DFT results

## monoclinic ordered Hf0.5Zr0.5O2 [P2_1, No. 4], (100) facet, 5.0 Å thick layer
PBEsol results
ionization potential: 7.2 eV

## rhombohedral thallium bismuth selenide [R-3m, No. 166], (11-20) facet, 10.8 Å thick layer
PBE results
ionization potential: 4.4 eV

## tetragonal hafnium oxide, (100) facet, 3.6 Å thick layer
PBE results
ionization potential: 6.2 eV

## InSb, (110) film, about 11 Å thick, with Bi for the outermost Sb
r²SCAN results
ionization potential: 4.3 eV

## monoclinic Pb6S5Se [C2/m, No. 12], (100) facet, 19.2 Å thick layer
r²SCAN results
ionization potential: 4.4 eV

## α-germanium selenide, 2D form, 1 monolayer
r²SCAN results
ionization potential: 4.6 eV
experiment: GeSe (orthorhombic (GeS-type, Pnma)): ionisation energy 5.47 eV (photoemission)

## ferroelectric lithium tantalate, (11-20) facet, 10.4 Å thick layer
PBE results
ionization potential: 6.7 eV

## rhombohedral GeSb2SeTe3 [R3m, No. 160], 2D form, 1 monolayer
HSEsol results
remark: doubtful
ionization potential: 5.3 eV

## chalcopyrite AgGaS2 [I-42d], (110) surface, 6.0 Å film
PBE0@PBE results
ionization potential: 7.2 eV

## layered hexagonal aluminum nitride [P6_3/mmc, No. 194], (0001) facet, 10.4 Å thick layer
PBE results
ionization potential: 5.3 eV
experiment: AlN (P63mc): ionisation energy 9.5 eV (air-exposed epitaxial film, unchanged after sputter and anneal, synchrotron ARUPS)

## SrCu2S2 [I4/mmm], (100) surface, 11.2 Å film
LDA results
ionization potential: 3.9 eV

## orthorhombic antimony selenide [Pnma, No. 62], 2D form, 1 monolayer
r²SCAN results
ionization potential: 5.3 eV
experiment: Sb2Se3 (orthorhombic, Pbnm setting, Pnma): ionisation energy 5.13 eV ((100) face, XPS valence band edge and secondary electron cut-off)